Simulation summary

tetragonal magnesium sulfate [I-4] was studied in GGA-PBEsol, where its V/N equals 17.3 Å3/atom. Experiment gives MgSO4 (Pnma) a volume of 11.39 Å³/atom (300 K, diffraction).
tetragonal Pb2F2ClBr [P4mm] (uniaxial strain ∥ [100]: +3%) was studied in GGA-PBE, where its ε∞ (isotropic average) equals 4.797 and its long-wavelength refractive index n∞ averaged over polarisation directions equals 2.190.
Within GGA-PBE, a free-standing 2D crystal of molybdenum disulfide (+2.4% in-plane biaxial strain) is found to have an ionization energy of 5.76 eV.
rhombohedral RuBi2FeO6 [R3] was studied in GGA-PBE (remark: doubtful: it includes the strain energy of another functional's geometry), where its ΔEf equals -1.03 eV/atom.
Within r²SCAN, moncheite (platinum ditelluride) (-1.5% isotropic strain within the (10-10) plane) (remark: without LO-TO splitting) is found to have a highest Γ-point phonon frequency of 172 cm⁻¹.
Within GGA-PBEsol, tetragonal GaCu2 [I4/mmm] is found to have a ΔEf of -0.09 eV/atom.
orthorhombic ordered PbS0.25Se0.25Te0.5 [Pmm2] was studied in GFN1-xTB (tight binding), where its V/N equals 27.3 Å3/atom.
tetragonal ordered K0.5Na0.5TaS3 [P4/mmm] (P = 8 GPa) was studied in GGA-PBEsol, where its lattice parameter a equals 4.676 angstrom, its c equals 9.348 angstrom, its volumetric mass density equals 5.007 g cm⁻³, its average nearest-neighbor distance ⟨dNN⟩ equals 2.528 angstrom, its distance from tantalum to the closest atom in its first coordination shell equals 2.330 angstrom and its longest center-to-vertex distance in the Ta coordination polyhedron equals 2.344 angstrom.
trigonal Pb3Si5C4 [P3m1] (P = 8 GPa) was studied in GGA-PBEsol, where its relative change in volume ΔV/V0 equals -7.316 %.
Within GGA-PBE, a free-standing 2D crystal of BiSbTe3 (+3% in-plane biaxial strain) is found to have an ionization energy of 5.34 eV.
Within GGA-PBE, tetragonal La2Ag4MgTl [P4/mmm] is found to have a ΔEf of -0.28 eV/atom.
tetragonal ruthenium sesquisilicide (uniaxial strain ∥ [001]: -1.5%) was studied in GGA-PBEsol, where its total energy per atom referenced to zero strain equals 2.727 meV per atom and its uniaxial stress (+ tensile, − compressive) equals -4.176 GPa.
Within PET-OMAD-S (machine-learned potential), orthorhombic Ni2PdIn3 [Cmmm] is found to have a V/N of 17.9 Å3/atom.
rhombohedral zinc orthotellurate [R3] was studied in SevenNet-l3i5 (machine-learned potential) (remark: without LO-TO splitting), where its highest Γ-point phonon frequency equals 651 cm⁻¹.
Within GFN1-xTB (tight binding), tetragonal ordered Si0.5Ge0.5 [I-4m2] is found to have a V/N of 17.9 Å3/atom.
Within GGA-PBEsol, trigonal AgCu [P3m1] (-0.75% isotropic strain within the (11-20) plane) is found to have a V/N of 14.2 Å3/atom.
Within WC, HfMo2N3 [P-3m1] (remark: doubtful: it includes the strain energy of another functional's geometry) is found to have an energy relative to the P-6m2 ordering of -16.47 meV per atom.
rhombohedral ordered Sn0.5Ge0.5Se [R-3m] (uniaxial strain ∥ [11-20]: +3.6%) was studied in GGA-PBEsol, where its c equals 19.75 angstrom, its volumetric mass density equals 5.997 g cm⁻³, its average nearest-neighbor distance ⟨dNN⟩ equals 2.840 angstrom, its distance from selenium to the closest atom in its first coordination shell equals 2.805 angstrom, its longest center-to-vertex distance in the Se coordination polyhedron equals 2.969 angstrom and its mean strain normal to the load axis equals -1.068 %.
Within GGA-PBE, rhombohedral barium titanate (+1% isotropic strain within the (0001) plane) is found to have an out-of-plane strain ε⊥ for the (0001) orientation of -0.231 %.
tetragonal CsRbFCl [P4mm] (uniaxial strain ∥ [110]: +1%) was studied in SevenNet-l3i5 (machine-learned potential), where its total energy per atom referenced to zero strain equals 0.286 meV per atom and its uniaxial stress (+ tensile, − compressive) equals 0.254 GPa.
Within GGA-PBE, orthorhombic AuTe2I [Pmma] (-1.2% isotropic strain within the (001) plane) (remark: doubtful) is found to have a density of states within about 0.2 eV of the Fermi energy of 0.125 states/eV per atom.
Within MEAM (force field), trigonal Co7Pd3 [P3m1] (uniaxial strain ∥ [1-100]: +0.5%) is found to have a V/N of 12.4 Å3/atom.
Ni2Cu3 [R-3m] (+1% uniaxial strain along [0001]) was studied in GGA-PBEsol (remark: doubtful), where its magnetic moment per atom equals 0.06 μB/atom.
Within GFN1-xTB (tight binding), trigonal NbSi4C3Ge2 [P3m1] (P = 6 GPa) is found to have a V/N of 13.4 Å3/atom.